Calculated properties

WC run on VCo7 (P-6m2) (remark: doubtful) finished: DOS within ~0.2 eV of E_F = 0.980 states/eV per atom, spin polarization around the Fermi energy = -49.86 %, maximum spin magnetic moment on a single atom = 1.556 Bohr magnetons
MACE-MPA-0 (machine-learned potential) run on Fe4Cu3Pt2 (Imm2) finished: Voigt–Reuss–Hill shear modulus = 56.59 GPa, aggregate Young's modulus Y (VRH) = 152.4 GPa, polycrystalline Poisson's ratio ν (Hill average) = 0.347, longitudinal sound speed in the polycrystalline material = 4.595 km s⁻¹, shear sound speed (polycrystalline) = 2.226 km s⁻¹, θ_D from elastic constants = 316.8 K
GGA-PBEsol run on Cd7S2Se2Te3 (C2/m) finished: E_form = -0.37 eV per atom
r²SCAN run on Ag7Cu (C2/m) finished: DOS within ~0.2 eV of E_F = 0.244 states/eV per atom, total energy with respect to the P4/mmm structure = 12.39 meV/atom
LDA run on IrGe (Pnma), +5.4% shear, axes [100] and [001] finished: calculated electronic band gap = 0.00 eV [observed: unstrained IrGe (Pnma): band gap 0 eV (a metal, no gap)]
r2SCAN+D3(BJ) run on cyclohexasulfur (sulfur), biaxially strained by +2.25% in the (0001) plane, cell otherwise fixed finished: m_h* (harmonic average over directions) = 2.433 m₀, total energy per atom referenced to zero strain = 2.226 meV/atom, mean in-plane stress (negative in compression) = 0.760 GPa
HSE run on PbMnMgF6 (P312) finished: calculated electronic band gap = 4.81 eV
r²SCAN run on NiAs-type BaO (P63/mmc) finished: mean atomic volume = 20.5 A^3/atom
GGA-PBEsol run on Sr2LaTaO6 (C2/m) finished: m_h* (harmonic average over directions) = 3.316 m₀
GGA-PBEsol run on GaAlPAs (P3m1), -1.5% biaxial strain in the (0001) plane finished: m_h* (harmonic average over directions) = 0.202 m₀, total energy per atom referenced to zero strain = 5.945 meV/atom, mean in-plane stress (negative in compression) = -2.888 GPa
GGA-PBEsol run on C15 PuNi2 (Fd-3m) finished: ρ_calc = 14.15 g/cc, avg. NN distance r_NN = 2.608 angstrom, lattice constant a = 6.975 angstrom, ⟨d_NN⟩ (Ni site, 6-fold coordination) = 2.466 angstrom [observed: density 13.1 g/cm³ (Cu2Mg type, X-ray), a = 7.141 Å (X-ray diffraction)]
GGA-PBEsol run on Ni7AlGe2 (I4/mmm) finished: mean atomic volume = 12.2 A^3/atom
PBEsol+D3(BJ) run on Ca2Cu (Pnma) finished: DOS within ~0.4 eV of E_F = 0.711 states/eV per atom
PET-OMat-S (machine-learned potential) run on SnGe5SeTe5 (Cm) finished: bulk modulus B = 30 GPa
mTASK run on alpha-magnesium sesquicarbide, at 3 GPa finished: absorption edge at α = 10 μm⁻¹ = 4.003 eV, R at 589 nm = 15.88 %, index of refraction n for 589 nm light = 2.325, extinction coefficient k at 589 nm = 0.000, index of refraction n for 193 nm light = 1.499, extinction coefficient k at 193 nm = 1.831
r²SCAN run on CsRbPdSi2 (P3m1) (remark: doubtful) finished: mean high-frequency relative permittivity = 8.635, direction-averaged n(0) = 2.938
MACE-MPA-0 (machine-learned potential) run on HoBi2O4I (P4/mmm) finished: mean atomic volume = 18.6 A^3/atom [observed: volume 18.15 Å³/atom (diffraction)]
GGA-PBEsol run on CsNaCd2P2 (P4mm) finished: E_form = -0.30 eV per atom
r²SCAN run on InAl2B2BiSb4 (Imm2) finished: mean atomic volume = 25.8 A^3/atom
TPSS run on Li2Ba2AsBi (Amm2) (remark: doubtful: it includes the strain energy of another functional's geometry) finished: E_form = -0.97 eV per atom
GGA-PBEsol run on RuCuAl4 (C2/m), uniaxial [100] strain of +1.5% finished: calculated electronic band gap = 0.00 eV
PET-OMat-S (machine-learned potential) run on SrBi2S4 (R-3m), R-3m order with 20% unlike pairs (remark: doubtful: it includes the strain energy of another functional's geometry) finished: E_form = -0.65 eV per atom
BLYP run on NiB2SiO6 (R-3) finished: maximum spin magnetic moment on a single atom = 1.614 Bohr magnetons
r²SCAN run on InF (Fm-3m) finished: calculated E_g (direct) = 1.105 eV